Simulation summary

Q: What does r²SCAN give for RbC$_{3}$O$_{3}$ in C2/m?
A: The average volume per atom is 14 Å3/atom.
Experimentally, it has a volume of 13.95 Å³/atom (223 K, diffraction).

Task: estimate the r²SCAN+rVV10 result for a (110) slab of ThTaB$_{4}$ in Cmmm.
Answer: WF 4.0 eV

Task: estimate the r²SCAN result for a dilute Cd impurity in MnFeCo$_{2}$ in P4/mmm.
Answer: solution enthalpy ΔH$_{sol}$ of cadmium 1.37 eV, heat of solution of cadmium at its solubility limit 1.37 eV and change in supercell volume due to one Cd atom 14.4 Å^3

Q: What does r²SCAN+D4 give for PtC$_{8}$S$_{4}$F$_{12}$ in P2$_{1}$/c?
A: The formation enthalpy is -1.1 eV/atom.

Q: What does r²SCAN give for AgGa$_{24}$B$_{7}$N$_{32}$ in P1?
A: The calculated band gap is 0.2 eV.

Q: What does HSE06 with spin-orbit coupling where it matters, at 300 K give for PrBi$_{7}$Ti$_{6}$O$_{24}$ in P1 (remark: without spin-orbit coupling)?
A: The electron density-of-states effective mass (HSE06) is 1.61 m₀.

Q: What does r²SCAN, from the Fermi surface give for W$_{5}$Mo$_{4}$ in I4/mmm?
A: The mean plasma frequency is 7.32 eV.

Task: estimate the r²SCAN result for BaIn$_{2}$P$_{2}$ in P2$_{1}$/m.
Answer: magnetization M 0.0 μB/atom

Q: What does r²SCAN give for Y$_{3}$Ni$_{6}$Zn$_{5}$ in Immm?
A: The shear modulus is 40 GPa and the elastic modulus is 107 GPa.

Q: What does r²SCAN give for NbPO4 in C2/c?
A: The calculated band gap is 0.6 eV.

Task: estimate the r²SCAN+rVV10 result for MgBe2Te3 in Cmc21.
Answer: magnetization M 0.0 μB/atom

Q: What does r²SCAN+rVV10 give for HfSi$_{2}$O$_{6}$ in C2/c?
A: The formation enthalpy is -3.3 eV/atom.

Task: estimate the r²SCAN result for a (010) slab of Li$_{5}$GaGe$_{2}$O$_{8}$ in Cc.
Answer: surface energy 1.0 J/m^2

Q: What does a search for surface states (r²SCAN+rVV10) give for defect chalcopyrite CdAl$_{2}$Te$_{4}$ in I$\bar{4}$ (face: (1 0 2))?
A: The calculated energy range of the band gap covered by surface states is 0.81 eV, the calculated extent of occupied surface states into the band gap is 0.60 eV and the calculated extent of unoccupied surface states into the band gap is 0.21 eV.

Task: estimate the r²SCAN+rVV10 result for Li2Sn2Se3 in P21/c.
Answer: D$_{calc}$ 4.74 g cm⁻³, energy relative to the most stable decomposition products 86 meV atom⁻¹ and cohesive energy 3.41 eV/atom

Task: estimate the r²SCAN result for ScZr$_{2}$In in P4/mmm.
Answer: shear modulus 41 GPa and elastic modulus 106 GPa

Q: What does HSE give for Tb3GaTe2 in Immm (remark: 4f levels left out)?
A: The calculated band gap is 0.0 eV.

Q: What does HSE give for perovskite PrScO$_{3}$ (remark: 4f levels left out)?
A: The calculated minimum vertical gap between the valence and conduction bands is 6.10 eV and the calculated electronic band gap E$_{g}$ with SOC included is 6.06 eV.
When PrScO3 (Pnma) is measured, the band gap is 4.74 eV.

Task: estimate the r²SCAN result for La5W2O12 in C2/m (remark: the magnetic order is undecided).
Answer: largest site-resolved magnetic moment 0.16 μ_B, μ$_{0M}$ 0.00 T and energy change from FM to the most stable non-FM ordering 0.0 meV per magnetic atom

Task: estimate the GGA-PBEsol result for beta-Nb$_{2}$N.
Answer: shear modulus 140 GPa and elastic modulus 360 GPa

Task: estimate the r²SCAN result for a (011) slab of Y$_{3}$Cu$_{2}$Ga$_{9}$ in Immm.
Answer: surface energy 1.0 J/m^2

Q: What does r²SCAN give for a (100) slab of Tb$_{2}$Ir$_{2}$Si in C2/c?
A: The WF is 3.3 eV.

Q: What does optB86b-vdW give for AsS$_{2}$ in C2?
A: The D$_{calc}$ is 3.42 g cm⁻³ and the energy relative to the most stable decomposition products is 3 meV atom⁻¹.

Q: What does r²SCAN give for a (110) slab of Sc$_{6}$Co$_{16}$Si$_{7}$ in Fm$\bar{3}$m?
A: The surface energy is 2.1 J/m^2.